| compound | space group | system | theory | result | measured |
|---|---|---|---|---|---|
| PtZrSi₂ | Pmc2₁ | - | PBEsol | lattice constant a 3.050 Å; lattice constant b 6.920 Å; lattice constant c 6.139 Å | - |
| Cs2HgO2 | I4/mmm | under -2% of biaxial strain in the (001) plane | PBE | lattice constant a 4.452 Å; lattice constant c 14.83 Å | unstrained Cs2HgO2 (I4/mmm): a = 4.35, c = 14.51 Å (diffraction) |
| Nb₂CN | P6̄m2 | - | PBEsol | lattice constant a 2.980 Å; lattice constant c 5.689 Å | - |
| YCaPS | Pmmm | under -1.6% of biaxial strain in the (100) plane (on the ordered crystal's own axes) | PBEsol | lattice constant a 3.900 Å; lattice constant b 4.005 Å; lattice constant c 5.552 Å | - |
| Nb₄C₂PS | P6̄m2 | under +2.4% of biaxial strain in the (0001) plane | PBE | lattice constant a 3.382 Å; lattice constant c 11.39 Å | - |
| tetragonal SrHfO3 | I4/mcm | - | r2SCAN | lattice constant a 5.733 Å; lattice constant c 8.268 Å; density 7.678 g/cm³; mean distance to the nearest neighbour 2.178 Å; mean distance from Hf to its 6 nearest neighbours 2.068 Å | SrHfO3 (perovskite): density = 7.74 g/cm³ (from unit-cell volume) |
| ordered Sn₀.₅Ge₀.₅Se | Pmc2₁ | under -0.5% of biaxial strain in the (001) plane (on the ordered crystal's own axes) | rev-vdW-DF2 | lattice constant a 4.012 Å; lattice constant b 4.423 Å; lattice constant c 11.36 Å | - |
| Pd₄Y₃ | R3̄ | - | r2SCAN | lattice constant a 13.21 Å; lattice constant c 5.733 Å | - |